[r²SCAN] intermetallic Ru2PtAl3 (space group No. 123), under 10 GPa pressure: density of states within about 0.2 eV of the Fermi level = 0.407 states/eV per atom
[PBEsol] LaLuCu2O5 (lanthanum lutetium copper oxide) (space group No. 8), uniaxial strain ε = +1.2% along [010]: volume = 13 Å³/atom
[rev-vdW-DF2] TlGaSeTe (space group No. 187), (0001) biaxial strain, ε = -1.5%: energy relative to the unstrained cell = 1.552 meV/atom, mean in-plane stress, positive in tension = -0.330 GPa
[optB86b-vdW] intermetallic Au3Zn (space group No. 71), using the Au3Al cell parameters: density of states within about 0.2 eV of the Fermi level = 0.264 states/eV per atom, mean Fermi velocity = 10.86 10⁵ m/s
[r2SCAN+rVV10] MnC18N5H16O4 (space group P-1), +4.5% uniaxial strain along [001] (remark: doubtful): lattice constant a = 6.140 Å, lattice constant b = 6.495 Å
[HSE06+D3] C7H4Cl2O (space group No. 4), (001) plane strained biaxially by +3%, remaining dimensions unchanged: theoretical band gap = 3.9 eV
[PBEsol] iron distannide (space group No. 140): lattice constant a = 6.434 Å, lattice constant c = 5.253 Å, density = 8.958 g/cm³, mean distance to the nearest neighbour = 2.705 Å, shortest distance from Sn to its first shell of neighbours = 2.744 Å, longest distance from Sn to its first shell of neighbours = 3.407 Å; vs measured: a = 6.533 Å (295 K, X-ray diffraction)
[SOGGA11] U2NiZnSn2 (space group P-6m2): theoretical band gap = 0.0 eV
[RS-DDH] FrKGaAgCl6 (space group No. 216): theoretical band gap = 3.2 eV
[r²SCAN] Sr2SiCN4 (space group No. 12), (001) biaxial strain, ε = -2.4%: volume = 18 Å³/atom
[MACE-MPA-0+D3(BJ) (machine-learned potential)] Ba2Pd2SeS3 (space group No. 2): bulk modulus = 45 GPa
[r²SCAN] AlGa (space group R-3m): lowest optical phonon at the zone centre (negative if imaginary) = 101.6 cm⁻¹
[PBEsol] intermetallic FeCo3 (space group No. 194): volume = 11 Å³/atom
[OFR2] KRuO3 (potassium ruthenium oxide) (space group No. 148), (0001) biaxial strain, ε = +3%: theoretical band gap = 0.0 eV
[HSEsol] Cs2N3I (space group No. 127): theoretical smallest direct gap = 5.255 eV
[r²SCAN] intermetallic Hf2FeCo6 (space group No. 12): net magnetic moment = 1.2 μB/atom
[PBEsol] intermetallic RuCo4Ni3 (space group No. 25): net magnetic moment = 0.9 μB/atom
[r²SCAN] intermetallic FeCo4Ni8 (space group No. 12), under 6 GPa pressure: volume = 10 Å³/atom
[PET-MAD-S 1.6 (machine-learned potential)] La6PAs5 (space group No. 12): volume = 29 Å³/atom
[r²SCAN] HfPdAgAl (space group P42/mmc): density of states within about 0.4 eV of the Fermi level = 0.374 states/eV per atom
[r²SCAN] intermetallic Ta8Co (space group No. 139), (001) biaxial strain, ε = -2%: density of states within about 0.2 eV of the Fermi level = 0.794 states/eV per atom, energy relative to the unstrained cell = 12.84 meV/atom, mean in-plane stress, positive in tension = -6.388 GPa
[PBEsol] intermetallic Fe3Co3Ni2 (space group No. 99): density of states within about 0.2 eV of the Fermi level = 0.824 states/eV per atom, spin polarisation near the Fermi level = -58.80 %, largest spin moment on one atom = 2.692 μB, magnetocrystalline anisotropy (positive for an easy axis) = -0.008 meV/atom, magnetocrystalline anisotropy per volume (positive for an easy axis) = -0.115 MJ/m³, orbital moment of the most magnetic element = 0.055 μB
[r²SCAN] ScBi2Te4 (space group R-3m): density of states within about 0.2 eV of the Fermi level = 0.631 states/eV per atom
[MACE-MPA-0 (machine-learned potential)] CoCuInSb (space group P2/m), +1.6% uniaxial strain along [010], other dimensions held: energy relative to the unstrained cell = 1.869 meV/atom, uniaxial stress, positive in tension = 2.031 GPa